## hexagonal CrB₂ (chromium diboride) [P6₃/mmc, No. 194], at 8 GPa
RPBE results
D(E) averaged from about 0.4 eV below to about 0.4 eV above EF: 0.369 states/eV per atom

## cubic Co₇Ti₄Ge₆ [Im3̄m, No. 229]
DFT (PBEsol) results
remark: doubtful
D(E) averaged from about 0.4 eV below to about 0.4 eV above EF: 0.619 states/eV per atom

## rhombohedral Al₃In₂Sc₂N₇ [R3m, No. 160], -1.5% biaxial strain in the (0001) plane
DFT (PBEsol) results
hole conductivity effective mass (directional harmonic mean): 0.599 m_0
total energy per atom referenced to zero strain: 8.016 meV atom⁻¹
mean in-plane stress (negative in compression): -8.245 GPa

## MgTaO3 [Pm-3m]
vdW-DF results
remark: without LO-TO splitting
maximum zone-center phonon frequency (no LO-TO splitting): 615 1/cm

## tetragonal ordered Co₂Sb₀.₇₅As₀.₂₅ [P4mm, No. 99], spins ferromagnetic
optB86b-vdW results
remark: doubtful: it includes the strain energy of another functional's geometry
E_f: 0.05 eV atom⁻¹

## Na2CaOF2 [P4/mmm], +0.5% biaxial strain in the (001) plane
LDA (VWN) results
computed band-gap energy: 2.01 eV

## orthorhombic ordered Sn₀.₅Ge₀.₂₅Si₀.₂₅O₂ [Cmm2, No. 35], -1% biaxial strain in the (001) plane
DFT (PBE) results
hole conductivity effective mass (directional harmonic mean): 1.539 m_0
total energy per atom referenced to zero strain: 2.360 meV atom⁻¹
mean in-plane stress (negative in compression): -3.225 GPa

## tetragonal NbHfC₂ [P4/mmm, No. 123]
PET-MAD-S 1.6 (machine-learned potential) results
cell volume per atom: 11.8 Å³ per atom

## cubic PbTiO3 [Pm-3m], started as Pmmm
GW (G0W0 from PBE) results
computed Eg (direct): 3.061 eV

## zinc-blende copper(I) iodide
GW (G0W0 from PBE) results
computed band-gap energy: 2.12 eV
experimental value: band gap 2.95 eV

## Mo3ReS4Se4 [P3m1], at 4 GPa
PBE+D3(BJ) results
cell volume per atom: 17.2 Å³ per atom

## trigonal CdGe₂Br₆ [P3̄m1, No. 164]
DFT (PBE) results
remark: doubtful
hole conductivity effective mass (directional harmonic mean): 1.666 m_0

## trigonal Al₂GaIn₃P₆ [P3m1, No. 156], +2.25% shear strain between [11-20] and [0001]
HSE06@PBE results
computed band-gap energy: 1.61 eV

## monoclinic ordered Cd₀.₅Zn₀.₅Te [Cm, No. 8], -3% biaxial strain in the (001) plane
HSE06@PBE results
computed band-gap energy: 1.63 eV

## MgZn2S2Se [P3m1], +3% biaxial strain in the (0001) plane
DFT (PBE) results
total energy per atom referenced to zero strain: 14.04 meV atom⁻¹
mean in-plane stress (negative in compression): 3.318 GPa

## monoclinic ordered Ge₀.₇₅Si₀.₂₅ [C2/m, No. 12]
DFT-LDA results
shortest Si–neighbor distance in the first coordination shell: 2.367 angstrom
longest Si bond length in the first coordination shell: 2.397 angstrom